Computed values

TaHf3Se6Te2 (space group P2/m) | rev-vdW-DF2 (remark: doubtful: it includes the strain energy of another functional's geometry) | formation energy per atom -1.07 eV atom⁻¹
AsRhF6 (space group R-3) | N12 (remark: doubtful: it includes the strain energy of another functional's geometry) | formation energy per atom -1.81 eV atom⁻¹
IrPtSi (space group F-43m) | MS-PBEl | formation energy per atom -0.65 eV atom⁻¹
CdZnMg2Se4 (space group Cm) | WC | formation energy per atom -0.92 eV atom⁻¹
NiPtSi (space group F-43m) | DFT-PBEsol | formation energy per atom -0.62 eV atom⁻¹
VTe2 (space group P-3m1) | RPA@PBEsol (remark: doubtful: it includes the strain energy of another functional's geometry) | formation energy per atom -0.40 eV atom⁻¹
TiSe2Br2 (space group C2/m) | PET-OMAD-S+D3(BJ) (machine-learned potential) | formation energy per atom -1.04 eV atom⁻¹
Al2InP2Sb (space group P3m1) | LAK (remark: doubtful: it includes the strain energy of another functional's geometry) | formation energy per atom -0.38 eV atom⁻¹
Ti3Mg5 (space group I4/mmm) | PET-OMAD-S (machine-learned potential) | formation energy per atom 0.23 eV atom⁻¹
NiTaGe (space group P-62m) | DFT-r2SCAN | formation energy per atom -0.36 eV atom⁻¹
GaIn2BP4 (space group Pmm2) | DFT-PBEsol | formation energy per atom -0.11 eV atom⁻¹
Al3Ni2Nb (space group P4/mmm) | GAM | formation energy per atom -0.56 eV atom⁻¹
AlIn2As2Sb (space group P3m1) | DFT-r2SCAN | formation energy per atom -0.33 eV atom⁻¹
AgNi5 (space group P4/mmm) | DFT-PBEsol | formation energy per atom 0.12 eV atom⁻¹
La2Ag (space group P4/mmm) | DFT-r2SCAN | formation energy per atom -0.17 eV atom⁻¹
HfNiPtPd (space group Pmmm) | SevenNet-l3i5 (machine-learned potential) | formation energy per atom -0.83 eV atom⁻¹
Pb4SeTe3 (space group Pmmm) | DFT-r2SCAN | formation energy per atom -0.54 eV atom⁻¹
HgZn4MgO6 (space group C2) | DFT-r2SCAN | formation energy per atom -1.49 eV atom⁻¹
LiZnAs (space group R-3m) | MACE-MPA-0 (machine-learned potential) (remark: doubtful: it includes the strain energy of another functional's geometry) | formation energy per atom -0.35 eV atom⁻¹
Si2CGe (space group P63mc) | LDA+SOC (remark: doubtful: it includes the strain energy of another functional's geometry) | formation energy per atom 0.35 eV atom⁻¹
CdHgSe2 (space group Pmc21) | DFT-HSE06 | formation energy per atom -0.54 eV atom⁻¹
BaSrNBr (space group R-3m) | r²SCAN+D3(BJ) (remark: doubtful: it includes the strain energy of another functional's geometry) | formation energy per atom -1.60 eV atom⁻¹
In2Ni2LaB (space group P4/mmm) | DFT (LDA) (remark: doubtful: it includes the strain energy of another functional's geometry) | formation energy per atom -0.30 eV atom⁻¹
platinum monogermanide (space group P4/nmm) | DFT-r2SCAN (remark: doubtful: it includes the strain energy of another functional's geometry) | formation energy per atom -0.38 eV atom⁻¹ [experimental value: PtGe (Pnma): formation enthalpy = -90.79 kJ/mol, or -0.4705 eV/atom (direct synthesis calorimetry)]